DFT results

The (0 0 1) face of CeRuSn (C2/m) (slab thickness = 9.6 Å) was studied in r2SCAN+SOC (remark: doubtful: it includes the strain energy of another functional's geometry), where its surface energy equals 1.2 J/m2. Within HSE06 hybrid DFT, the (10-10) face of KCoCl3 (P6_3/mmc) (slab thickness = 11.8 Å) (remark: doubtful: the reference from which the result counts may be unsound) is found to have a surface energy of 0.0 J/m2. SrMg2Ag4 (I4/mmm) was studied in GGA-PBEsol, where its compression modulus equals 60 GPa. Ge on the Si site (next to 2 Ni) in HfPt2NiSi4 (Pm) (1-in-16 replacement) was studied in r2SCAN meta-GGA, where its ΔE_sub equals 0.4 eV. Neutral H at an interstitial site in Ta3Ti2VC6 (P-1) (24-atom cell, chemical potentials of the pure elements) was studied in r2SCAN+SOC (remark: doubtful: it includes the strain energy of another functional's geometry), where its E_form equals 1.3 eV. Within rev-vdW-DF2, ordered In0.75Al0.125Ga0.125Se0.75S0.25 (P1) is found to have an average electron effective mass of 0.09 m₀. The neutral N vacancy in Ti3GeN (Cmcm) (30-atom cell, chemical potentials of the pure elements) was studied in MACE-MPA-0 (machine-learned potential), where its E_form equals 4.2 eV. Sb on the Bi site in In4BiTe2 (I4_1/amd) (1-in-4 replacement) was studied in r2SCAN meta-GGA, where its length of lattice vector a equals 9.744 Å, its length of lattice vector c equals 9.657 Å, its average distance from the impurity site to the 8 nearest atoms equals 3.235 Å and its volumetric strain based on volume per atom equals -0.671 %. Within SCAN+rVV10, the (0001) face of Nb3W (R-3m) (slab thickness = 3.7 Å) (remark: doubtful: it includes the strain energy of another functional's geometry) is found to have a surface energy of 3.0 J/m2. Zn substituting for Al in CaAl2Se4 (Cccm) (1 in 12) was studied in GGA-PBEsol, where its ΔE_sub equals 1.9 eV. The (0 1 0) face of Cs2SrZn2Se4 (C2/m) (slab thickness = 6.3 Å) was studied in WC (remark: doubtful: it includes the strain energy of another functional's geometry), where its surface energy equals 0.5 J/m2. Ir on the Co site (site 2 of 3) in Ti6MoCo5 (C2/m) (1-in-15 replacement) was studied in MS1, where its spin polarisation in the vicinity of the Fermi level equals 50.55 % and its largest local spin magnetic moment μ_spin equals 1.354 Bohr magnetons. The (0 0 1) face of V3B3C (Cmcm) (slab thickness = 5.9 Å) was studied in r2SCAN meta-GGA, where its mean density of states in a window of roughly ±0.2 eV centred on EF equals 0.489 states/eV per atom. Within SCAN+rVV10, a two-dimensional crystal of ordered Hf0.5Zr0.5S2 (C2/c) (layer count 2) is found to have an electron affinity χ of 5.3 eV. Within GGA-PBEsol, Ag3In (P6_3/mmc) is found to have a mean density of states in a window of roughly ±0.2 eV centred on EF of 0.297 states/eV per atom. Y2PtAl (P4/mmm) was studied in MACE-MPA-0 (machine-learned potential), where its formation energy from the elements equals -0.8 eV atom⁻¹. Within GGA-PBEsol, Au5ZnSb (P4/mmm) is found to have a volume per atom of 19 A^3/atom. Within r2SCAN+D3(BJ), a neutral Pd-on-Ag antisite (next to 4 Ag and 8 Pd) in Pd6Ag5Sn (P2/m) (24-atom cell, chemical potentials of the pure elements) is found to have an E_form of 0.2 eV. The neutral Zr vacancy in ordered Hf0.5Zr0.5Ge (R-3m) (28-atom cell, chemical potentials of the pure elements) was studied in GGA-PBEsol, where its E_form equals 4.3 eV. Within HSE06 hybrid DFT, Al2Se2Te (I4_1md) is found to have a length of lattice vector a of 7.321 Å and a length of lattice vector c of 10.83 Å. Within SevenNet-l3i5 (machine-learned potential), gold(III) oxide (Fdd2) is found to have a formation energy from the elements of 0.0 eV atom⁻¹. Experiment gives it a formation enthalpy of -13 kJ/mol (powder, differential scanning calorimetry of thermal decomposition). Within DFT-LDA, Zn on the Al site (site 2 of 2) in Ag3CuAl2 (P3m1) (1-in-8 replacement) (remark: doubtful: it includes the strain energy of another functional's geometry) is found to have a ΔE_sub of -0.1 eV. Within HSE06 hybrid DFT, ordered Mg0.2Zn0.4Hg0.4S0.6Se0.4 (C2) is found to have an avg. distance from Zn to its 4 NNs of 2.390 Å and an avg. distance from Hg to its 4 NNs of 2.596 Å. Within r2SCAN+rVV10, TiIrGe (Pnma) is found to have a mean density of states in a window of roughly ±0.4 eV centred on EF of 0.635 states/eV per atom.